DFT results

HSE06@PBE gives zinc-blende indium monophosphide a computed smallest direct gap of 1.089 eV. In experiments on InP (F-43m), the band gap is 1.42 eV (Varshni fit to 0 K).

HSE06@PBE gives Zn7HgSe6Te2 [Amm2] a computed smallest direct gap of 1.622 eV.